formula & space group & system & measured & method & remark & result \\
\hline
hexagonal Mn1 Ni7 & P$\bar{6}$m2, No. 187 & - & - & PET-OMat-S (machine-learned potential) & without LO-TO splitting & highest-frequency Γ mode without LO–TO splitting 287 cm-1 \\
MgCdS2 & Amm2 & - & - & r²SCAN & - & bulk modulus K 28 GPa \\
Pb4SSe3 & R-3m & - & - & LDA (VWN) & - & calculated direct gap E$_g$,dir 0.277 eV \\
orthorhombic As1 In4 P1 Sb2 & Pmm2, No. 25 & - & - & vdW-DF2 & doubtful: it includes the strain energy of another functional's geometry & relative energy E$_{rel}$ (reference: P$\bar{4}$m2 ordering) -3.775 meV/atom \\
tetragonal As1 Br1 Ca3 Cl2 & P4/mmm, No. 123 & on the lattice of Ca3PBrCl2 & - & HSE & - & bulk modulus K 44 GPa \\
tetragonal As1 Pd2 Rh2 Sb1 & P4mm, No. 99 & -2% uniaxial strain along [110] & - & r²SCAN & - & average volume per atom 16.4 Å³ per atom \\
monoclinic cuprous ferrite & C2/m, No. 12 & +2.4% biaxial strain in the (001) plane & unstrained CuFeO2 (R-3m): band gap = 1.15 eV (optical) & MS2 & - & calculated electronic band gap 1.01 eV \\
monoclinic Ni3 S1 & C2/m, No. 12 & at 5 GPa & - & GGA-PBEsol & - & average volume per atom 11.1 Å³ per atom \\
orthorhombic Ga1 La1 Zn1 & Imm2, No. 44 & - & - & PET-OMat-S (machine-learned potential) & - & ΔE$_f$ -0.55 eV/atom \\
monoclinic Cd2 Hg8 S5 Se1 Te4 & Cm, No. 8 & - & - & HISS & - & calculated electronic band gap 0.00 eV \\
Gd2CrO6 & I-42m & - & - & r²SCAN & - & largest atomic spin magnetic moment 6.752 Bohr magnetons \\
orthorhombic Cd4 Pb1 Se5 & Imm2, No. 44 & - & - & mBJ & - & average electron effective mass 0.59 m0 \\